PBE gives zinc-blende AlP (F-43m) (uniaxially strained by +1.5% along [001]) (remark: without LO-TO splitting) an ω_max(Γ) of 426 1/cm. Measurements on unstrained AlP (zincblende, F-43m) find a zone-centre TO phonon of 54.5 meV.
rigid-ion Morse (force field) gives TiMnO3 (Imma) (remark: not the ground state; without LO-TO splitting) an ω_max(Γ) of 860 1/cm. Measurements on TiMnO3 (ilmenite, R-3) find a highest zone-centre phonon of 684 cm⁻¹ (ceramic, 300 K, Raman spectroscopy).
PBE gives RbLaS2 (R-3m) (-1% biaxial strain in the (0001) plane) (remark: without LO-TO splitting) an ω_max(Γ) of 239 1/cm.
PBEsol gives ordered In0.5Ga0.5P (R3m) (using the InGaAs2 cell parameters) (remark: without LO-TO splitting) an ω_max(Γ) of 299 1/cm. In experiments on unstrained In0.5Ga0.5P (alloy, F-43m), the highest zone-centre phonon is 372 cm⁻¹ (infrared transmission).
PBE predicts that FeAsS (P2_1/c) (-4.5% biaxial strain in (100), no Poisson relaxation) (remark: doubtful; without LO-TO splitting) has an ω_max(Γ) of 530 1/cm.
PBE predicts that calcite-type InBO3 (R-3c) (remark: without LO-TO splitting) has an ω_max(Γ) of 1195 1/cm.
PBE+D3 gives BaGaGeH (P3m1) (+1.5% biaxial strain in the (11-20) plane) (remark: without LO-TO splitting) an ω_max(Γ) of 1079 1/cm.
LDA gives Hg3S2Te (P3m1) (remark: without LO-TO splitting) an ω_max(Γ) of 278 1/cm.